Computed values

Within r²SCAN, YCu2AlGa (I4mm) (at 10 GPa) is found to have a cell volume per atom of 16 A^3/atom.
Within SG4, AlIn4Sb4As (R3m) is found to have a cell volume per atom of 32 A^3/atom.
Within CHGNet 0.3.0 (machine-learned potential), CuCoCa2O4 (Immm) (Immm configuration, 100% heteroatomic pairs) is found to have a cell volume per atom of 13 A^3/atom.
Within GGA-PBEsol, HgMgTe2 (Fdd2) is found to have a cell volume per atom of 34 A^3/atom.
Within SevenNet-0 (machine-learned potential), Fe7Co (Fm-3m) is found to have a cell volume per atom of 12 A^3/atom.
Within GFN1-xTB (tight binding), fluorite-type NiSi2 ((001) in-plane biaxial strain of -1.5%) is found to have a cell volume per atom of 15 A^3/atom. As measured, unstrained NiSi2 (Fm-3m) has a volume of 13.17 Å³/atom (diffraction).
Within GFN1-xTB (tight binding), C3Si (Pmma) is found to have a cell volume per atom of 8 A^3/atom.
Within PET-OMat-S (machine-learned potential), NiCo2Fe5 (Cmm2) (uniaxial strain ∥ [100]: -2%) is found to have a cell volume per atom of 11 A^3/atom.
BiInNa2I6 (R3) ((0001) in-plane biaxial strain of -1%) was studied in r²SCAN, where its cell volume per atom equals 42 A^3/atom.
Within GGA-PBEsol, Al3InN2As2 (Cmm2) is found to have a cell volume per atom of 17 A^3/atom.
Within SG4, Pb9Sb8S21 (C2/c) is found to have a cell volume per atom of 24 A^3/atom. In the lab, it shows a volume of 25.10 Å³/atom (diffraction).
SnSr3S (Pm-3m) was studied in CAM-B3LYP, where its cell volume per atom equals 36 A^3/atom.
Mo2W2Se3Te5 (P3m1) was studied in r2SCAN+rVV10, where its cell volume per atom equals 24 A^3/atom.
Ge5SnS5Se (Pm) was studied in PET-OMat-S (machine-learned potential), where its cell volume per atom equals 22 A^3/atom.
TaOBr3 (Aem2) was studied in r2SCAN+D3(BJ), where its cell volume per atom equals 33 A^3/atom.
Within HSE, MoWO6 (P3m1) (P3m1 configuration, 67% heteroatomic pairs) is found to have a cell volume per atom of 14 A^3/atom.
Mo3Nb2Ta (I4/mmm) (I4/mmm configuration, 67% heteroatomic pairs) was studied in GGA-PBEsol, where its cell volume per atom equals 16 A^3/atom.
Within r²SCAN, TaNb3AsP3 (Cm) (at 20 GPa) is found to have a cell volume per atom of 15 A^3/atom.
tetragonal Nb4N3 (uniaxial strain ∥ [110]: -1.5%) was studied in GGA-PBEsol, where its cell volume per atom equals 12 A^3/atom.
LaPdAl (P-6m2) was studied in SCAN+rVV10, where its cell volume per atom equals 23 A^3/atom.
InAu5 (P2/m) was studied in GGA-PBEsol, where its cell volume per atom equals 18 A^3/atom.
Within rigid-ion Morse (force field), CF-type Al2CaO4 ((001) in-plane biaxial strain of +3%) is found to have a cell volume per atom of 10 A^3/atom. Experimentally, unstrained Al2CaO4 (P21/c) has a volume of 12.76 Å³/atom (diffraction).
Within GGA-PBEsol, RuO2 (P42/mnm) (-3% biaxial strain in the (001) plane) is found to have a cell volume per atom of 10 A^3/atom. Measurements on unstrained RuO2 (P42/mnm) find a volume of 10.46 Å³/atom (diffraction).
Within r²SCAN, Al6W2Ti (C222) (6 GPa) is found to have a cell volume per atom of 15 A^3/atom.
AlAuMg2Te4 (I-42m) was studied in HSE, where its cell volume per atom equals 32 A^3/atom.
Bi2AgF8 (C2/m) was studied in PET-MAD-S 1.6 (machine-learned potential), where its cell volume per atom equals 14 A^3/atom.
Within GGA-PBEsol, MgBaSeSO8 (R3) is found to have a cell volume per atom of 13 A^3/atom.
Within rVV10, WSnSSe3 (Pm) is found to have a cell volume per atom of 25 A^3/atom.
GaSc3 (Pm-3m) was studied in MACE-MPA-0 (machine-learned potential), where its cell volume per atom equals 21 A^3/atom.
ZnHgSe2 (Cm) was studied in BEEF-vdW, where its cell volume per atom equals 28 A^3/atom.
Within PET-OMAD-S+D3(BJ) (machine-learned potential), C10H16O5 (P1) (0.5 GPa) is found to have a cell volume per atom of 8 A^3/atom. When C10H16O5 (P1) at ambient pressure is measured, the volume is 8.60 Å³/atom (200 K, diffraction).
Cd4HgS3Se2 (Imm2) was studied in Stillinger-Weber (force field), where its cell volume per atom equals 26 A^3/atom.